We ran r2SCAN on an indium-on-silver substitution (In_Ag) (next to 12 Ag) in cubic Li-Ag compound LiAg7 (Fm-3m) (dopant: In, 14.3%) (remark: doubtful) and found that its density of states within about 0.4 eV of the Fermi level is 0.227 states/eV per atom.

When alpha-GeSe (Pnma) is calculated with rev-vdW-DF2, the lattice constant a is 10.98 Å, the lattice constant b is 3.885 Å, the lattice constant c is 4.389 Å, the density is 5.379 g/cm³, the mean distance to the nearest neighbour is 2.589 Å and the mean spacing of the layers is 5.490 Å. In the lab, GeSe (Pnma) shows a = 10.818, b = 3.833, c = 4.388 Å (powder XRD, on the paper's own axes) and a density of 5.52 g/cm³ (orthorhombic).